Computed values

DFT-PBEsol run on GeSiO4 (Cmmm), on the lattice of SnSiO4 finished: lowest optical phonon at the zone centre (negative if imaginary) = 166.2 cm⁻¹
SevenNet-0 (machine-learned potential) run on Ag2CoSn (Fm-3m) finished: lowest optical phonon at the zone centre (negative if imaginary) = 55.41 cm⁻¹
rVV10 run on MnBN2 (P-6m2, No. 187) finished: density = 3.075 g/cm³, mean distance to the nearest neighbour = 1.638 Å, lattice constant a = 2.837 Å, mean distance from the Mn site to its 3 nearest neighbours = 1.638 Å
DFT-PBE run on Sr2SiN2Cl2 (C2/m, No. 12) finished: energy of formation = -1.38 eV per atom
DFT-r2SCAN run on BaSbPO2 (P4/mmm, No. 123) finished: bulk modulus = 93 GPa
MACE-MPA-0 (machine-learned potential) run on zinc metasilicate (ZnSiO3) (Ibam, No. 72) finished: volume = 14.5 Å³ per atom [measured: ZnSiO3 (C2/c): volume = 11.05 Å³/atom (diffraction)]
DFT-r2SCAN run on stage-2 LiC12 (remark: doubtful: it includes the strain energy of another functional's geometry) finished: energy of formation = -0.12 eV per atom
PET-OMat-S+D3(BJ) (machine-learned potential) run on Ga3BAs3Sb (Cm) finished: elastic Debye temperature = 312.8 K